Computed values

When normal spinel Al2MgO4 is calculated with r²SCAN+D4 (remark: the highest polar mode's), the transverse optical phonon frequency at the Γ point is 683 cm⁻¹. We ran revPBE on pyrite-type O2Ru and found that its lattice constant a is 4.899 angstrom. In experiments on O2Ru (Pa-3), a = 4.859 Å (time-of-flight neutron powder diffraction).